GaTi3N2 (P63/mmc), isolated Si impurity by r2SCAN (remark: it replaces Ga; with a chemical potential of -0.75 eV for the replaced atom) => E_sol relative to the pure solute element -0.76 eV
AgHg2AlTe4 (I-42m), (110) slab, Te termination above 2 Hg, from the bulk band edges by HSE06 => electron affinity 4.58 eV
lanthanum disulphide (LaS2) (Pnma), Se_{S}, 4c site (0.1, 0.25, 0.66), most favorable growth conditions for this defect by r²SCAN with HSE06 band edges => defect formation energy at mid-gap 0.06 eV
Ag0.25Cu0.75AlS2 (I-42d), chemically disordered alloy by r2SCAN => average volume per atom 19.0 Å^3/atom
fcc gold, isolated Rh impurity by r2SCAN (remark: it replaces Au) => E_sol relative to the pure solute element 0.38 eV, dissolution energy at saturation 0.38 eV, misfit volume ΔV -4.2 Å³ per solute atom, strongest solute–vacancy binding energy among neighboring sites -0.18 eV
La3Cu2Sn2 (Immm), (101) slab, half a layer of La termination above La and Sn by r2SCAN => direction-averaged surface stress (tensile positive) 0.6 N/m
BaGaN (C2/m), (11-2) slab, Ga termination above Ba2N2 by r2SCAN => outward relaxation of surface Ga atoms relative to the slab center -0.25 angstrom
YVO4 (I41/amd), (100) surface, ending in O over YVO2, from the bulk band edges by r2SCAN => electron affinity 4.60 eV
rock-salt burnt lime, V_{O} by r²SCAN with HSE06 band edges (remark: further charges may be stable) => FWHM at 300 K of the luminescence from electron capture by a centre of charge +2 0.55 eV
SrSbS2F (P-1), Te_{Sb}, Wyckoff position 2i (0.23, 0.96, 0.37) by r²SCAN+rVV10 with HSE06 band edges => number of unpaired electrons per defect of charge +1 0.00, number of unpaired electrons per defect of charge 0 1, number of unpaired electrons per defect of charge -1 0.00
ordered Hf0.5Zr0.5O2 (Pc), Al_{Hf}-V_{O}, long-range-ordered alloy by HSE06 (remark: the host may rearrange around Al_Hf(+1)) => binding energy of the complex (energy released on pairing) for Fermi level at the host's own trapped hole's level 0.56 eV
ordered CdTe0.25Se0.5S0.25 (I-42m), (110) slab, Cd2TeS termination above Cd, from the bulk band edges by HSE06 => VBM depth below vacuum 6.16 eV
CsTbP4O12 (P21) by r2SCAN => average volume per atom 15.2 Å^3/atom [observed: volume = 15.16 Å³/atom (diffraction)]
V2O3(SeO4)2 (C2/c), Li_{i}, chemical potentials set by the host's decomposition products by r²SCAN with HSE06 band edges => defect formation energy at mid-gap 0.04 eV
scandium oxide bromide (ScOBr) (Pmmn), V_{Br}⁰, Br-rich growth conditions by r²SCAN+rVV10 => formation energy 3.87 eV
MnP-type palladium monosilicide, (100) slab, Si termination above 2 Pd by r2SCAN => E_surf 1.65 J m⁻²